formula & symmetry & case & theory & remark & highest Γ-point phonon frequency [cm-1] & measured \\
\hline
rhombohedral ordered GaSe$_{0.5}$S$_{0.5}$ & R3m, no. 160 & -0.5% uniaxial strain parallel to [1$\bar{1}$00] & SevenNet-l3i5+D3(BJ) (machine-learned potential) & without LO-TO splitting & 315 & unstrained GaSe0.5S0.5 (alloy, layered hexagonal, P63/mmc): highest zone-centre phonon = 340 cm⁻¹ (Raman spectroscopy) \\
InAl4SbAs4 & R3m & -1% biaxial strain in the (11-20) plane & HSE06 & without LO-TO splitting & 389 & - \\
tetragonal CsN$_3$ & I4/mcm, no. 140 & - & r2SCAN+D3(BJ)-ATM & without LO-TO splitting & 2091 & highest zone-centre phonon = 2022 cm⁻¹ (azide antisymmetric stretch (nu3), infrared active) \\
triclinic CsSiSe$_3$ & P$\bar{1}$, no. 2 & - & HSE06 & without LO-TO splitting & 497 & - \\
Pd3InC & Pm-3m & - & SevenNet-l3i5 (machine-learned potential) & without LO-TO splitting & 129 & - \\
tetragonal Na$_2$MoOBr$_5$ & I4mm, no. 107 & - & PBEsol & not the ground state; without LO-TO splitting & 969 & - \\
L12 TiAl$_3$ & Pm$\bar{3}$m, no. 221 & - & SevenNet-0 (machine-learned potential) & without LO-TO splitting & 255 & - \\
trigonal ordered ZrS$_{0.5}$SeTe$_{0.5}$ & P3m1, no. 156 & - & HSE06+D3(BJ) & without LO-TO splitting & 324 & - \\
trigonal PbZnTe$_2$ & P3m1, no. 156 & - & rVV10 & without LO-TO splitting & 194 & - \\
rhombohedral CdTe & R3m, no. 160 & - & PBEsol & without LO-TO splitting & 160 & CdTe (F-43m): highest zone-centre phonon = 141 cm⁻¹ (Raman scattering) \\
cubic CsPbCl$_3$ & Pm$\bar{3}$m, no. 221 & - & PBEsol & without LO-TO splitting & 137 & - \\
rhombohedral MgPb$_4$Se$_2$Te$_3$ & R3m, no. 160 & - & PBEsol & without LO-TO splitting & 257 & - \\
rhombohedral Fe$_5$Al$_2$ & R$\bar{3}$m, no. 166 & - & EAM (force field) & without LO-TO splitting & 353 & - \\
δ′-NbN & P63/mmc & at 5 GPa & PBEsol & without LO-TO splitting & 677 & - \\
orthorhombic BiSc$_2$AlN$_4$ & Pmmm, no. 47 & - & PBEsol & without LO-TO splitting & 596 & - \\
orthorhombic TiCoCuAl & Pmm2, no. 25 & - & PET-OMat-S (machine-learned potential) & without LO-TO splitting & 340 & - \\
3R-AgAlO$_2$ & - & under biaxial strain of -0.8% in the (0001) plane & r2SCAN & without LO-TO splitting & 719 & unstrained AgAlO2 (3-layer polytype, R-3m): highest zone-centre phonon = 711 cm⁻¹ (powder, Raman) \\
orthorhombic ordered Hg$_{0.75}$Zn$_{0.25}$S$_{0.5}$Te$_{0.5}$ & Pmm2, no. 25 & - & PBEsol & without LO-TO splitting & 252 & - \\
rhombohedral NiSnO$_3$ & R$\bar{3}$, no. 148 & - & rigid-ion Morse (force field) & without LO-TO splitting & 758 & - \\
monoclinic CuF$_3$ & C2/m, no. 12 & under biaxial strain of -0.8% in the (001) plane & r2SCAN+D3(BJ) & without LO-TO splitting & 522 & - \\
tetragonal ZrRuPdSi$_2$ & I$\bar{4}$m2, no. 119 & - & SevenNet-0 (machine-learned potential) & without LO-TO splitting & 482 & - \\
tetragonal Ac$_2$SeSBr$_2$ & P$\bar{4}$m2, no. 115 & - & r2SCAN & without LO-TO splitting & 210 & - \\
FeSi-type MnSi & - & under biaxial strain of +0.75% in the (001) plane & PET-OMat-S (machine-learned potential) & without LO-TO splitting & 452 & unstrained MnSi (P213): highest zone-centre phonon = 447 cm⁻¹ (single crystal, 288 K, Raman scattering) \\
ZrPtSe2Te2 & P3m1 & - & r2SCAN+rVV10 & without LO-TO splitting & 242 & - \\
trigonal HfZrNbTe$_6$ & P3m1, no. 156 & under biaxial strain of +1.6% in the (0001) plane & r2SCAN+rVV10 & without LO-TO splitting & 230 & - \\
tetragonal LaSi$_2$TaO$_8$ & I$\bar{4}$m2, no. 119 & - & PET-OMAD-S (machine-learned potential) & without LO-TO splitting & 1016 & - \\
monoclinic Ag$_3$TaS$_2$Te$_2$ & C2, no. 5 & - & PBEsol & without LO-TO splitting & 394 & - \\
monoclinic Sn$_3$Si$_5$GeC$_3$ & Cm, no. 8 & under biaxial strain of +3% in the (001) plane & PET-OMAD-S (machine-learned potential) & without LO-TO splitting & 704 & - \\
tetragonal LaCo$_2$Ge$_2$ & I4/mmm, no. 139 & - & r2SCAN & without LO-TO splitting & 283 & - \\
hexagonal Cd$_2$MnS$_3$ & P6$_3$mc, no. 186 & under biaxial strain of +2% in the (11$\bar{2}$0) plane & r2SCAN & not the ground state; without LO-TO splitting & 317 & - \\
trigonal ordered Ba$_{0.5}$Ca$_{0.5}$AgAs & P$\bar{3}$m1, no. 164 & under biaxial strain of -1% in the (11$\bar{2}$0) plane & BEEF-vdW & without LO-TO splitting & 185 & - \\
monoclinic SrH$_2$SnO$_2$BrCl & Cm, no. 8 & - & MACE-MPA-0 (machine-learned potential) & without LO-TO splitting & 3579 & - \\